Calculated properties

SrPbTi2O6 (Pmm2) ((100) biaxial strain, ε = +2.4%) was studied in GGA-PBEsol, where its volume per atom equals 12.5 A^3/atom. ordered PbZr0.5Ti0.5O3 (Amm2) (-2% axial strain in the [010] direction) was studied in GGA-PBE, where its volume per atom equals 14.6 A^3/atom. Within GGA-PBE, CuBF4 (Cmcm) (remark: doubtful) is found to have a volume per atom of 14.3 A^3/atom. Within PBE+U, SrSmCoO4 (Cmcm) is found to have a volume per atom of 12.4 A^3/atom. Within GGA-PBE, ordered MnHf0.5Ti0.5O3 (R3) is found to have a volume per atom of 11.7 A^3/atom. Within vdW-DF-cx, GaN (+1% axial strain in the [11-20] direction) is found to have a volume per atom of 11.7 A^3/atom. Experimentally, unstrained GaN (P63mc) has a volume of 11.52 Å³/atom (diffraction). Within r²SCAN, VTi3Si4 (Pmmm) ((001) biaxial strain, ε = +0.5%) is found to have a volume per atom of 14.1 A^3/atom. Within SevenNet-0 (machine-learned potential), 15R-ZnS (-0.5% axial strain in the [1-100] direction) is found to have a volume per atom of 20.2 A^3/atom. Experimentally, unstrained ZnS (15-layer polytype, R3m) has a volume of 19.85 Å³/atom (diffraction). Within GGA-PBE, D019 V3Sn (P63/mmc) is found to have a volume per atom of 15.6 A^3/atom. When it is measured, the volume is 15.99 Å³/atom (diffraction). Within DFT-LDA, Al4N3P (P3m1) is found to have a volume per atom of 12.2 A^3/atom. half-Heusler YPdBi was studied in GGA-PBE, where its volume per atom equals 25.3 A^3/atom. TiN (-1.5% axial strain in the [001] direction) was studied in GGA-PBEsol, where its volume per atom equals 9.2 A^3/atom. When unstrained TiN (Fm-3m) is measured, the volume is 9.49 Å³/atom (diffraction). Within SevenNet-l3i5+D3(BJ) (machine-learned potential), PbZrBr6 (P312) is found to have a volume per atom of 34.4 A^3/atom. Within GGA-PBEsol, Si8C7Ge (Pm) is found to have a volume per atom of 11.4 A^3/atom. Within MACE-MPA-0 (machine-learned potential), PdIrGe (P63/mmc) is found to have a volume per atom of 14.7 A^3/atom. HgBi2TiO6 (P4mm) (external pressure of 2 GPa) was studied in DFT-LDA, where its volume per atom equals 14.1 A^3/atom. SnSi5 (I-4m2) was studied in r²SCAN, where its volume per atom equals 22.2 A^3/atom. Y3TiO6 (P-62m) ((0001) biaxial strain, ε = +1%) was studied in MACE-MPA-0 (machine-learned potential), where its volume per atom equals 17.8 A^3/atom. Within SevenNet-l3i5 (machine-learned potential), PdFePtNi (Pmmm) is found to have a volume per atom of 13.7 A^3/atom. SnCdTe2 (R-3m) (external pressure of 3 GPa) was studied in PET-OMAD-S (machine-learned potential), where its volume per atom equals 27.2 A^3/atom. ordered NbAs0.25P0.75 (C2) (-1% axial strain in the [010] direction) was studied in MACE-MPA-0 (machine-learned potential), where its volume per atom equals 15.9 A^3/atom. Within Tersoff (force field), GeSi5 (P3m1) (external pressure of 2 GPa) is found to have a volume per atom of 20.0 A^3/atom. Within MACE-MPA-0 (machine-learned potential), Hf2SnGeO8 (Immm) (at 7.5 GPa) is found to have a volume per atom of 11.5 A^3/atom. Within GGA-PBEsol, AgSnF6 (P-1) (-3% biaxial strain in the (001) plane) is found to have a volume per atom of 13.5 A^3/atom. In experiments on unstrained AgSnF6 (P-1), the volume is 14.73 Å³/atom (diffraction). B27 FeB ((001) biaxial strain, ε = +2.4%) was studied in GGA-PBE, where its volume per atom equals 8.2 A^3/atom. Measurements on unstrained FeB (Pnma) find a volume of 8.23 Å³/atom (300 K, diffraction). TiTaN2 (P4/mmm) ((001) biaxial strain, ε = +3%) was studied in AM05, where its volume per atom equals 10.4 A^3/atom. TaGe2 (I4/mmm) was studied in PET-OMAD-S (machine-learned potential), where its volume per atom equals 15.9 A^3/atom. In experiments on TaGe2 (P6222), the volume is 15.79 Å³/atom (diffraction). AgCoO2 (P4/mmm) (at 16 GPa) was studied in GGA-PBE (remark: not the ground state), where its volume per atom equals 10.4 A^3/atom. Within GGA-PBEsol, ordered PbS0.25Se0.5Te0.25 (Pmm2) is found to have a volume per atom of 29.0 A^3/atom. W4Mo3N7 (P-6m2) (+1.2% biaxial strain in the (11-20) plane) was studied in GGA-PBEsol, where its volume per atom equals 10.2 A^3/atom. CuBiTe2 (R-3m) (external pressure of 3 GPa) was studied in r²SCAN, where its volume per atom equals 25.7 A^3/atom. Within GGA-PBEsol, beta-Ga2Se3 (Cc) (-0.75% biaxial strain in the (001) plane) is found to have a volume per atom of 24.2 A^3/atom. In experiments on unstrained Ga2Se3 (Cc), the volume is 24.56 Å³/atom (diffraction).